Se₂TbY (R3̄m, #166) was studied in r²SCAN, where its volume equals 23.9 Å³/atom. Within r²SCAN+U, beryllium tungstate (I4₁/a, #88) is found to have a volume of 8.4 Å³/atom. Within r²SCAN, CuLiPo (F4̄3m, #216) is found to have a volume of 20.8 Å³/atom. AuGa (Pnma, #62) was studied in GGA-PBEsol, where its volume equals 17.4 Å³/atom. Experiment gives it a volume of 17.14 Å³/atom (diffraction). ZnTa2O6 (Pbcn) was studied in r²SCANh, where its volume equals 11.3 Å³/atom. Experiment gives it a volume of 11.32 Å³/atom (diffraction). HNd₂O₂P (Cmcm, #63) was studied in r²SCAN+D4, where its volume equals 16.4 Å³/atom. Within GGA-PBEsol, manganese aluminum boride MAB phase is found to have a volume of 8.9 Å³/atom. In the lab, it shows a volume of 9.35 Å³/atom (diffraction). Within r²SCAN+rVV10, TaRe (Pm-3m) is found to have a volume of 16.1 Å³/atom.